First-principles data

Task: estimate the DFT (r2SCAN) result for Al6 Ir1 Pt3 (space group P3m1).
Answer: calculated band gap E_g 0.00 eV

Q: What does LDA+U give for Cd1 Cu2 O4 Sn1 (space group C2)?
A: The net spin moment is 0.12 μ_B/atom.

Q: What does DFT (r2SCAN) give for ordered Hf1.5Ti1.5C2 (space group P3m1) (remark: doubtful)?
A: The DOS within ~0.2 eV of E_F is 0.252 states/eV per atom.

Q: What does r2SCAN+rVV10 give for C4 Ta3 W1 (space group C2/c) (remark: doubtful: it includes the strain energy of another functional's geometry)?
A: The formation energy is -0.49 eV/atom.

Q: What does rSCAN give for a sheet of Fe2AsI?
A: The net spin moment is 1.41 μ_B/atom.

Task: estimate the DFT-PBE result for CsCl-type MnPd (remark: not the ground state).
Answer: average volume per atom 15.2 Å^3/atom
Measurements on MnPd (Pm-3m) find a volume of 15.63 Å³/atom (diffraction).

Task: estimate the RPBE result for a two-dimensional (2D) nanosheet of Cd1 Cl6 Ti1 (+2.4% biaxial strain in its plane).
Answer: minimum optical phonon frequency ω_min at the Γ point (imaginary modes negative) 38.59 1/cm

Q: What does DFT (r2SCAN) give for Lu2Pd2Pb (space group P4/mbm)?
A: The DOS within ~0.2 eV of E_F is 0.487 states/eV per atom.

Task: estimate the DFT-PBE result for a two-dimensional (2D) nanosheet of S8 Sn3 V1.
Answer: net spin moment 0.08 μ_B/atom

Q: What does DFT-PBE give for Ca1 Cu1 O4 Sn1 (space group I4mm)?
A: The DOS within ~0.2 eV of E_F is 0.113 states/eV per atom.

Task: estimate the DFT-PBEsol result for cubic perovskite lead(II) zirconate (at 6 GPa).
Answer: lattice parameter along the a axis 4.098 Å, ρ_calc 8.360 g/cm^3, mean nearest-neighbour (NN) spacing 2.219 Å, shortest Zr–neighbor distance in the first coordination shell 2.049 Å, distance from Zr to its farthest first-shell neighbor 2.049 Å and volumetric strain -3.232 %
As measured, PbZrO3 (cubic perovskite, Pm-3m) at ambient pressure has a density of 7.9826 g/cm³ (520 K, X-ray density from lattice constant). As measured, PbZrO3 (cubic perovskite, paraelectric, Pm-3m) at ambient pressure has a = 4.16 Å (523 K).

Task: estimate the PET-OMat-S (machine-learned potential) result for Nb1 O6 Zr2 (space group P-3m1) (+2.4% biaxial strain in the (0001) plane).
Answer: E_strained − E_unstrained 11.14 meV per atom and average in-plane stress (tensile positive) 6.661 GPa

Task: estimate the DFT (LDA) result for strontium aluminum niobate (space group P4/mmm) (+0.8% biaxial strain in the (001) plane).
Answer: average volume per atom 11.8 Å^3/atom

Task: estimate the rev-vdW-DF2 result for h-BN (space group P63/mmc) (+1.12% shear strain between [1-100] and [11-20]).
Answer: minimum optical phonon frequency ω_min at the Γ point (imaginary modes negative) 35.98 1/cm

Q: What does DFT-PBEsol give for chalcopyrite CGSe (space group I-42d) (-1% uniaxial strain along [001])?
A: The lattice parameter along the a axis is 5.590 Å, the c-axis lattice parameter is 10.97 Å, the ρ_calc is 5.644 g/cm^3, the mean nearest-neighbour (NN) spacing is 2.393 Å, the shortest Ga–neighbor distance in the first coordination shell is 2.431 Å and the distance from Ga to its farthest first-shell neighbor is 2.431 Å.
In the lab, unstrained CuGaSe2 (chalcopyrite, I-42d) shows a = 5.59, c = 10.974 Å and a density of 5.56 g/cm³.

Q: What does rev-vdW-DF2 give for Sc2Ge2Se5 (space group P-3m1)?
A: The ρ_calc is 4.968 g/cm^3, the mean nearest-neighbour (NN) spacing is 2.711 Å, the lattice parameter along the a axis is 3.909 Å, the c-axis lattice parameter is 15.92 Å and the mean distance between the Se site and its first-shell neighbors is 2.767 Å.